DFT results

Crystal; Symmetry; System; Functional; Remark; Result; experiment
CuLaS2; P3m1; +2.25% shear strain between [0001] and [1-100]; optB88-vdW; -; lowest ω_opt(Γ) (< 0 if imaginary) 48.53 cm⁻¹; -
Ge5Sn; P3m1; at 1.5 GPa; GFN1-xTB (tight binding); -; atomic volume 25.0 Å^3/atom; -
ordered Hf0.5Ti0.5O2; I41md; +3.6% uniaxial strain along [001], other dimensions held; GGA-PBEsol; without LO-TO splitting; highest-frequency Γ mode without LO–TO splitting 765 cm⁻¹; -
BaRaPdO3; C2/c; -; r²SCAN; -; highest phonon frequency at q = 0 for the cell used in the calculation 610.2 cm⁻¹; -
Ge2MgNdPt; I-4m2; -; r²SCAN; -; E_f -0.86 eV/atom; -
InSbSe3; R3c; -; r²SCAN; -; calculated bandgap energy 1.14 eV; InSbSe3 (Pnma): band gap 0.92 eV (optical measurement)
Mg3ZnSi2; Pn-3m; -; GGA-PBEsol; -; atomic volume 19.9 Å^3/atom; -
BaP2Zr; R-3m; -; PET-OMat-S (machine-learned potential); -; "elastic stiffness coefficient c44 56.82 GPa; Poisson's ratio (Hill) 0.248; speed of sound (longitudinal, polycrystalline) 5.205 km/s; polycrystalline transverse sound velocity 3.015 km/s; Θ_D (elastic) 340.2 K"; -
Ba2H5Ir; I4mm; on the lattice of Sr2IrH5; HSE12s; -; calculated direct band gap 0.739 eV; -
Ge4HfNi4Ti2Zr; Pm; +2.25% shear strain between [010] and [001]; HSE; -; "mean NN distance 2.420 Å; minimum distance from Zr to its nearest neighbors 2.487 Å; longest center-to-vertex distance in the Zr coordination polyhedron 2.534 Å"; -
Ag2Cs3KP2; Pm; -; r²SCAN; doubtful; electron effective mass m* 0.45 m0; -
Ba4Sr2ZrO8; I4/mmm; -; GGA-PBEsol; -; atomic volume 19.3 Å^3/atom; -
Ca4HIN2; R-3m; -; PBE0+SOC; -; lowest ω_opt(Γ) (< 0 if imaginary) 61.83 cm⁻¹; -
Al4PAs3; R3m; +1% biaxial strain in the (0001) plane; PET-OMAD-S (machine-learned potential); -; atomic volume 22.6 Å^3/atom; -
Be2P3SbSi2; C2; -; HSE; -; "calculated direct band gap 1.453 eV; reciprocal of the direction-averaged inverse hole effective mass 0.304 m0; Hill shear modulus 67.22 GPa; VRH Young's modulus 161.2 GPa; Poisson's ratio (Hill) 0.199; speed of sound (longitudinal, polycrystalline) 7.383 km/s"; -
tantalum monoxide; R-3m; at 16 GPa; LDA; -; lowest ω_opt(Γ) (< 0 if imaginary) 254.3 cm⁻¹; -